DFT results

3R-MoSe2 (space group R3m), sheet, 2 layers; PBE+D3(BJ) (remark: doubtful); ionisation energy 4.98 eV
SbBr3 (space group R-3), sheet, 2 layers; PBE0@PBE; ionisation energy 7.66 eV
wurtzite indium monophosphide(10-10), 10.9 Å thick; HSE06@PBE; ionisation energy 5.55 eV [experiment: InP (phase not stated): ionisation energy 5.69 eV (photothreshold)]
Cs2KRbS6(010) (space group Cm), 15.3 Å thick; DFT-r2SCAN; ionisation energy 4.63 eV
InSbSeTe2 (space group R3m), 2D sheet, thickness of 3 layers; revPBE+D3(BJ) (remark: doubtful); ionisation energy 5.08 eV
orthorhombic GeS (space group Pnma), sheet, 1 layer; DFT (LDA); ionisation energy 5.18 eV [experiment: GeS (orthorhombic layered, Pnma): ionisation energy 5.74 eV (XPS)]
As2S3 (arsenious sulfide), 2D sheet; DFT-PBEsol; ionisation energy 5.75 eV
PbHfS3(010) (space group Pnma), 7.6 Å thick; DFT-PBEsol; ionisation energy 6.37 eV
In2AlP3(010) (space group Cc), 10.5 Å thick; r2SCAN+D3(BJ); ionisation energy 5.55 eV
LiO4I (space group I41/a), sheet, 4 layers; HSE06@PBE; ionisation energy 9.76 eV
BiOBr, sheet; PBE0@PBE; ionisation energy 8.32 eV
Sn2S3Se(110) (space group Imm2), 10.5 Å thick; PW91; ionisation energy 5.72 eV